First-principles data

Sn$_{2}$Ni (space group I4/mcm) / PET-OMat-S (machine-learned potential) / mean atomic volume 19.4 A^3/atom
InCdAsS (space group R3m), ε_[0001] = -1.5%, uniaxial / r2SCAN-L / mean atomic volume 27.1 A^3/atom
Sr$_{6}$S$_{5}$ (space group C2/m) / N12 / mean atomic volume 29.1 A^3/atom
Al$_{4}$HgSb$_{4}$S (space group R3m) / DFT-r2SCAN / mean atomic volume 28.8 A^3/atom
As$_{2}$OS$_{2}$ (space group P4/nmm) / r2SCAN+D3(BJ) / mean atomic volume 16.6 A^3/atom
ordered In$_{0.75}$Al$_{0.25}$Sb$_{0.75}$As$_{0.25}$ (space group Cm) / PET-OMat-S (machine-learned potential) / mean atomic volume 33.0 A^3/atom
ReB$_{2}$ (space group R$\bar{3}$m) / DFT-r2SCAN / mean atomic volume 8.9 A^3/atom; vs experimental value: ReB2 (P63/mmc): volume = 9.08 Å³/atom (diffraction)
Ag$_{2}$Cu$_{3}$Pt (space group P$\bar{3}$m1) / OFR2 / mean atomic volume 13.9 A^3/atom
AuK$_{4}$Cl$_{3}$ (space group Pm$\bar{3}$m) / DFT-PBEsol / mean atomic volume 32.0 A^3/atom
rock salt InSe (space group Fm$\bar{3}$m) / PET-MAD-S 1.6 (machine-learned potential) / mean atomic volume 25.2 A^3/atom
InGa4P3Sb2 (space group R3m) / r2SCAN+D3(BJ)-ATM / mean atomic volume 24.4 A^3/atom
CuBaO$_{4}$ (space group P$\bar{1}$) / DFT-HSE06 / mean atomic volume 14.5 A^3/atom
ordered Zr$_{2}$Ge$_{0.5}$Si$_{0.5}$ (space group I422), (100)-plane biaxial strain: -3% / r2SCAN+rVV10 / mean atomic volume 18.8 A^3/atom
Al$_{5}$P$_{2}$As$_{2}$Bi (space group R3m), (0001)-plane biaxial strain: -0.5% / PET-OMAD-S (machine-learned potential) / mean atomic volume 23.1 A^3/atom
IrRu$_{5}$CrTi (space group Amm2), P = 16 GPa / TM / mean atomic volume 13.0 A^3/atom
CuHf$_{4}$C$_{2}$S (space group P$\bar{6}$m2) / DFT-PBEsol / mean atomic volume 14.8 A^3/atom
Ta$_{2}$Hf$_{2}$CN (space group Cmmm) / r2SCAN+SOC / mean atomic volume 14.7 A^3/atom
PbGeP$_{2}$ (space group I$\bar{4}$2d) / HISS / mean atomic volume 23.6 A^3/atom
CuScMgTe$_{3}$ (space group P2$_{1}$/m) / DFT-r2SCAN / mean atomic volume 25.7 A^3/atom
Pd$_{2}$NbTi$_{3}$ (space group P4/mmm) / DFT-HSE06 / mean atomic volume 16.1 A^3/atom
ScBiO$_{3}$ (space group R3c) / DFT-r2SCAN / mean atomic volume 13.8 A^3/atom; vs experimental value: ScBiO3 (C2): volume = 13.73 Å³/atom (diffraction)
IrRhPt10 (space group C2/m) / HISS / mean atomic volume 14.8 A^3/atom
Cd$_{2}$Rb$_{2}$F$_{4}$BrCl (space group I4mm) / SevenNet-0 (machine-learned potential) / mean atomic volume 25.3 A^3/atom
TaLi$_{7}$O$_{6}$ (space group R3) / DFT-PBEsol / mean atomic volume 9.2 A^3/atom
Al$_{2}$NiCo (space group Cm) / DFT-PBEsol / mean atomic volume 11.8 A^3/atom
LiHfPdGa (space group F-43m) / PET-OMAD-S+D3(BJ) (machine-learned potential) / mean atomic volume 14.6 A^3/atom
Cr2Pt4NiPd (space group I4/mmm) / r2SCAN+rVV10 / mean atomic volume 14.1 A^3/atom
YTi2Rh3 (space group P4/mmm) / MS-B86bl / mean atomic volume 16.6 A^3/atom
RuYKH$_{6}$ (space group F$\bar{4}$3m) / PBE0 / mean atomic volume 10.7 A^3/atom
AgPF4 (space group P4/mmm) / PET-OMAD-S (machine-learned potential) / mean atomic volume 12.4 A^3/atom
SnMgCuAgTe$_{4}$ (space group I$\bar{4}$), ε_[001] = +1%, uniaxial / MACE-MPA-0 (machine-learned potential) / mean atomic volume 32.7 A^3/atom
PGaO2S (space group P4mm) / HSE06+D3 / mean atomic volume 13.2 A^3/atom